First-principles data

- rhombohedral double perovskite La2MnNiO6: r2SCAN meta-GGA magnetic moment 0.50 μB/atom [expt.: La2MnNiO6 (P21/c): saturation moment per atom 0.439 μB (polycrystal, 5 K, magnetization up to 5 T)]
- CuGe3Sr (I4mm, tetragonal), lattice fixed to that of SrPtGe3: r2SCAN+rVV10 theoretical band gap 0.00 eV
- C2GeSiW4 (P-6m2, hexagonal): HSE06 hybrid DFT theoretical band gap 0.00 eV
- CdCu2SSe3Si (Cm, monoclinic): PET-OMat-S (machine-learned potential) elastic Debye temperature 262.9 K
- lanthanum fluoroselenide (P63mc, hexagonal): r2SCAN meta-GGA hole mass (harmonic mean over directions) 2.062 m_e
- In3Ti (I4/mmm, tetragonal): HSE06 hybrid DFT elastic Debye temperature 292.4 K
- CaFeOS (Cmc21, orthorhombic): HSE06 hybrid DFT theoretical band gap 2.74 eV [expt.: CaFeOS (polar hexagonal layered, CaZnOS type, P63mc): band gap 1.43 eV (powder, diffuse reflectance UV-visible spectroscopy)]
- CdI2-type stannic selenide, (0001) biaxial strain, ε = +1.5%: r2SCAN+D3(BJ) energy relative to the unstrained cell 4.540 meV/atom, mean in-plane stress, positive in tension 1.821 GPa
- Ge3SeTe2 (P3m1, trigonal), (0001) biaxial strain, ε = +1.2%: DFT-LDA energy relative to the unstrained cell 2.434 meV/atom, mean in-plane stress, positive in tension 1.309 GPa
- carborundum (P3m1, trigonal), (11-20) biaxial strain, ε = -1.5%: GW (G₀W₀@HSE06) theoretical band gap 2.86 eV [expt.: unstrained SiC (4H, P63mc): band gap 3.26 eV (indirect)]
- Cd2Al (Cmmm): GGA-PBEsol bulk modulus 65 GPa
- CuHfP2 (P4/nmm, tetragonal): MS-B86bl theoretical band gap 0.00 eV
- Ca2Au3Ga (Pmm2): MS0 (remark: doubtful: it relaxed to a cell whose proportions differ from the given one's by over 8%) density of states within about 0.2 eV of the Fermi level 0.531 states/eV per atom
- ordered In1.5Al0.5S3 (Cm, monoclinic), lattice fixed to that of In3AlSe6: r2SCAN+D3(BJ) (remark: without LO-TO splitting) highest zone-center phonon 544 cm-1
- antiperovskite InNTi3, +4.5% strain applied along the [001] axis: SG4 lowest optical phonon at the zone centre (negative if imaginary) 165.7 cm⁻¹
- CNTa2 (P3m1, trigonal), (0001) biaxial strain, ε = -2%: DFT-LDA theoretical band gap 0.00 eV
- AsKNa2 (Fm-3m, cubic): SCAN volume 24.5 Å³/atom
- CuGa2LiS3Se (P1, triclinic): HSE06 hybrid DFT density 3.963 g/cm³, mean distance to the nearest neighbour 2.325 Å, lattice constant a 5.488 Å, lattice constant b 5.544 Å, lattice constant c 6.544 Å, mean distance from Se to its 4 nearest neighbours 2.442 Å
- BaCu2Sn2 (C2/m, monoclinic): PET-MAD-S 1.6 (machine-learned potential) bulk modulus 42 GPa
- Ta2TiCo9 (P-3m1), -1.5% biaxial strain in the (0001) plane: r2SCAN meta-GGA density of states within about 0.4 eV of the Fermi level 0.866 states/eV per atom, energy relative to the unstrained cell 9.796 meV/atom, mean in-plane stress, positive in tension -9.401 GPa
- Ag4Pt2GaGe (P-6m2), on the lattice of Mg4Pt2GaGe: r2SCAN-L density of states within about 0.2 eV of the Fermi level 0.416 states/eV per atom
- Pt2Cu (P63/mmc): r2SCAN meta-GGA volume 14.2 Å³/atom
- Ti2AgB2 (Cmmm): r2SCAN meta-GGA lowest optical phonon at the zone centre (negative if imaginary) 145.3 cm⁻¹
- Cl6In2KY (R3, rhombohedral): PET-OMAD-S (machine-learned potential) volume 32.2 Å³/atom